Computed values

Crystal & Symmetry & System & Functional & Remark & Result & observed \\
\hline
ordered Zr$_{0.5}$Ti$_{0.5}$Se$_2$ & P$\bar{4}$m2, No. 115 & - & PBE & doubtful & electronic DOS in a window of about ±0.2 eV centered on the Fermi energy 0.114 states/eV per atom & - \\
ordered Mg$_{0.5}$Zn$_{0.5}$O & Cm, No. 8 & +1.5% strain applied along the [100] axis & LDA & - & volume 11.7 Å³/atom & - \\
In4PAs3 & R3m & +1.5% biaxial strain in the (0001) plane & PBE+D3(BJ) & - & volume 28.9 Å³/atom & - \\
Cu$_6$Hg$_3$As$_4$S$_{12}$ & R3, No. 146 & -1.5% strain applied along the [0001] axis & MACE-MPA-0+D3(BJ) (machine-learned potential) & - & elastic strain energy 0.989 meV per atom; uniaxial tensile stress (negative in compression) -1.036 GPa & - \\
SnRuSr$_2$O$_6$ & I4/m & - & LDA & - & lattice parameter a 5.530 angstrom; c-axis lattice parameter 8.055 angstrom; density 6.619 g/cm^3; avg. NN distance r$_{NN}$ 2.090 angstrom & - \\
Bi$_2$FeAlO$_6$ & R3, No. 146 & -1% strain applied along the [0001] axis & PBE & not the ground state & calculated bandgap energy 1.01 eV & - \\
Au$_2$CoSn & Fm$\bar{3}$m, No. 225 & - & PBEsol & not the ground state & E$_f$ 0.21 eV per atom & - \\
Fe$_2$Pt$_3$PdNi$_2$ & Pmm2, No. 25 & - & PBE & - & E$_f$ -0.16 eV per atom & - \\
Mg2CuGe & F-43m & - & PET-OMat-S (machine-learned potential) & - & E$_f$ 0.05 eV per atom & - \\
V$_8$CN & P4/mmm, No. 123 & at p = 6 GPa & r²SCAN & - & calculated bandgap energy 0.00 eV & - \\
Pb$_3$HgTe$_4$ & R3m, No. 160 & - & MACE-MPA-0 (machine-learned potential) & without LO-TO splitting & maximum zone-center phonon frequency (no LO-TO splitting) 128 cm^-1 & - \\
ordered Ge$_{0.1875}$Si$_{0.8125}$ & Pm, No. 6 & +0.75% (001) biaxial strain & PBE & - & lattice parameter a 6.815 angstrom; b 3.938 angstrom; c-axis lattice parameter 12.92 angstrom; density 2.836 g/cm^3; avg. NN distance r$_{NN}$ 2.384 angstrom; minimum distance from Ge to its nearest neighbors 2.415 angstrom & - \\
Hf$_5$CrN$_6$ & P4/mmm, No. 123 & - & SCAN & - & electronic DOS in a window of about ±0.4 eV centered on the Fermi energy 0.307 states/eV per atom; spin polarization around the Fermi energy 7.78 %; largest local magnetic moment (spin contribution) 2.895 Bohr magnetons & - \\
Sr$_2$HfTaO$_6$ & P4/mmm, No. 123 & - & PBE & - & lattice parameter a 4.098 angstrom; c-axis lattice parameter 8.223 angstrom; density 7.583 g/cm^3; avg. NN distance r$_{NN}$ 2.212 angstrom; minimum distance from O to its nearest neighbors 2.025 angstrom; d$_{max}$ from O to its first coordination shell 2.087 angstrom & - \\
gamma-GaSe & - & +1.5% (0001) biaxial strain & LDA & - & volume 24.1 Å³/atom & unstrained GaSe (P63/mmc): volume = 24.13 Å³/atom (diffraction) \\
MoSeTe & P$\bar{6}$m2, No. 187 & P$\bar{6}$m2 ordering, 7% unlike pairs & rev-vdW-DF2 & - & hole conductivity effective mass (directional harmonic mean) 0.983 m_0; configurational energy relative to the ordered P$\bar{6}$m2 structure containing 0% unlike pairs 0.137 meV per atom & - \\
CdH$_2$O$_2$ & - & ultrathin sheet & MS2 & - & valence band maximum below the vacuum level 4.55 eV & - \\
Pb$_2$Zn$_5$S$_6$Se & R3m, No. 160 & - & PBE & - & E$_f$ -0.61 eV per atom & - \\
BeSeO$_4$ & I$\bar{4}$, No. 82 & at the lattice parameters of BeSO$_4$ & MACE-MPA-0 (machine-learned potential) & - & C44 44.12 GPa; Poisson's ratio ν$_H$ in the Hill approximation 0.243; speed of sound (longitudinal, polycrystalline) 5.387 km/s; speed of sound (shear waves, polycrystal) 3.139 km/s; Debye temperature from elastic wave velocities 448.3 K & - \\
18R-ZnS & - & - & PBE & - & volume 20.2 Å³/atom & ZnS (P63mc): volume = 19.81 Å³/atom (diffraction) \\
paraelectric LiTaO$_3$ & - & - & SevenNet-0 (machine-learned potential) & - & bulk modulus B$_0$ 138 GPa & LiTaO3 (R3c): bulk modulus = 125.9 GPa (single crystal, 298 K, constant E, Reuss value from measured single-crystal elastic constants) \\
NbMoSeTe$_3$ & P3m1, No. 156 & - & r²SCAN & - & electronic DOS in a window of about ±0.2 eV centered on the Fermi energy 0.571 states/eV per atom & - \\
ordered InP$_{0.2}$As$_{0.8}$ & I$\bar{4}$, No. 82 & -2% (001) biaxial strain & GFN1-xTB (tight binding) & - & wavenumber of the lowest-lying optical phonon at the Brillouin zone centre (negative if imaginary) 37.13 cm^-1 & - \\
MnNi$_2$ & I4/mmm, No. 139 & - & SevenNet-l3i5 (machine-learned potential) & not the ground state & C44 148.6 GPa & - \\